[vdW-DF-C09] 2H-WSe₂, +1.2% (0001) biaxial strain: computed lowest direct bandgap = 1.426 eV; vs experimental value: WSe2 (P63/mmc): smallest direct gap 1.69 eV (as the energy of the A exciton, extrapolated to 0 K, by reflectance contrast spectroscopy, on a flake 20 nm thick)
[HSE06@PBE] K4CdP2 (R-3m): computed lowest direct bandgap = 1.493 eV
[GGA-PBE] Na3CaLuSe4 (P-43m): computed lowest direct bandgap = 2.532 eV
[HSE03] BaZnAsF (P4/nmm): computed lowest direct bandgap = 0.868 eV
[HSE] rock salt PbSe, -0.8% (001) biaxial strain: computed lowest direct bandgap = 0.831 eV; vs experimental value: unstrained PbSe (rocksalt, Fm-3m): smallest direct gap 0.29 eV (300 K, direct)
[DFT-LDA] litharge (PbO), -0.5% (001) biaxial strain: computed lowest direct bandgap = 2.108 eV; vs experimental value: unstrained PbO (P4/nmm): smallest direct gap 2.84 eV (300 K, optical absorption)
[HSE] YAlN₂ (No. 164) (remark: doubtful: the step to a band edge, which was taken from another method's bands, may not hold here): computed lowest direct bandgap = 1.844 eV
[RPBE] HfGeSi2O8 (Immm): computed lowest direct bandgap = 1.741 eV
[HSE06@PBE] Cs₂CdSe₂O₆ (No. 166), -0.75% (101̄0) biaxial strain: computed lowest direct bandgap = 5.739 eV
[HSE06@PBE] CuPt-ordered InAlP₂, under biaxial strain of -4.5% in the (0001) plane, other dimensions fixed: computed lowest direct bandgap = 2.401 eV; vs experimental value: In0.5Al0.5P (zincblende random alloy, F-43m): smallest direct gap 2.6 eV (film, low-temperature optical absorption)
[r²SCAN] K₂NaSbCl₆ (No. 225): computed lowest direct bandgap = 3.585 eV
[GW (G₀W₀@PBEsol)] TiSi2GeO8 (P-1), at 16 GPa: computed lowest direct bandgap = 4.083 eV
[PBE0@PBE] La2PbS4 (I-42d), -0.8% biaxial strain in the (110) plane: computed lowest direct bandgap = 4.069 eV
[r²SCAN] CdZnO₂ (No. 156), uniaxial strain ∥ [0001]: +2%: computed lowest direct bandgap = 0.354 eV
[GGA-PBE] TiZr₃O₈ (No. 10): computed lowest direct bandgap = 2.414 eV
[DFT-LDA] SnZnO2 (P4/nmm): computed lowest direct bandgap = 1.403 eV
[PBE0] w-BN (No. 186): computed lowest direct bandgap = 10.64 eV; vs experimental value: BN (hexagonal layered, P63/mmc): smallest direct gap 6.36 eV (film, 300 K, photocurrent excitation spectroscopy)
[HSE] Al₃PAs₂ (No. 156), -2.4% (0001) biaxial strain: computed lowest direct bandgap = 3.174 eV
[DFT-LDA] rock-salt CaO (Fm-3m): computed lowest direct bandgap = 3.872 eV; vs experimental value: smallest direct gap 6.88 eV (NaCl structure, 2 K, at X)
[HSE] MgSnN2 (R3m), on the lattice of MgGeN2: computed lowest direct bandgap = 1.335 eV; vs experimental value: unstrained MgSnN2 (alloy, Fm-3m): band gap 2.3 eV
[HSE06@PBE] Ba₃SiS (No. 156), at a pressure of 2 GPa: computed lowest direct bandgap = 0.936 eV
[PBE0@PBE] Pb₄Nb₂O₉ (No. 164), at a pressure of 4 GPa: computed lowest direct bandgap = 4.158 eV
[r²SCAN] K₃Bi₂PS₆ (No. 164) (remark: doubtful: the gap is so narrow that the bands may be crossed or inverted): computed lowest direct bandgap = 0.805 eV
[GGA-PBE] BaSrZnO₃ (No. 44): computed lowest direct bandgap = 1.065 eV
[HSE] CdZnSnO₄ (No. 26), at a pressure of 8 GPa: computed lowest direct bandgap = 2.433 eV
[HSEsol] WMo₃Te₈ (No. 44), at a pressure of 3 GPa: computed lowest direct bandgap = 1.294 eV
[GGA-PBE] GeSnSSe₃, 2D sheet, cell parameters taken from TiSnSSe₃ (remark: doubtful: the gap is so narrow that the bands may be crossed or inverted): computed lowest direct bandgap = 0.432 eV
[HSE06@PBE] Ga₈Te₂Se₅S (No. 156), uniaxial [112̄0] strain of -1.5%, laterally clamped: computed lowest direct bandgap = 0.949 eV
[r²SCAN0] RbZn₂AsSe (No. 119): computed lowest direct bandgap = 1.329 eV
[PBE0@PBE] MgZnO2 (P4/mmm), -1.5% biaxial strain in the (001) plane: computed lowest direct bandgap = 5.360 eV; vs experimental value: MgZnO2 (alloy, P63mc): band gap 4.5 eV (film)
[HSE06@PBE] GeBi2Te4, sheet, +1.6% uniaxial strain in its plane, at right angles to a shortest lattice vector, other dimensions held: computed lowest direct bandgap = 1.458 eV
[GGA-PBE] tetragonal PbTiO3 (P4mm): computed lowest direct bandgap = 2.273 eV